Ba3Cd2Sb4 (C2/m): theory against experiment

### Volume
| source | value | notes |
|---|---|---|
| LDA+U | 32.7 Å³/atom | calculated |
| SCAN+rVV10 | 34.61 Å³/atom | calculated |
| r2SCAN meta-GGA | 35.51 Å³/atom | calculated |
| r2SCAN+rVV10 | 34.77 Å³/atom | calculated |
| PET-OMat-S (machine-learned potential) | 36.07 Å³/atom | calculated |
| DFT (PBE) | 36.04 Å³/atom | calculated |
| HSE06 hybrid DFT | 35.3 Å³/atom | calculated |
| WC | 33.86 Å³/atom | calculated |
| DFT (PBEsol) | 33.69 Å³/atom | calculated |
| HSE12 | 35.4 Å³/atom | calculated |
| AM05 | 34.31 Å³/atom | calculated |
| SevenNet-0 (machine-learned potential) | 36.47 Å³/atom | calculated |
| r2SCAN+D4+SOC | 35.01 Å³/atom | calculated |
| RPBE | 36.86 Å³/atom | calculated |
| experiment | 34.31 Å³/atom | 120 K, diffraction |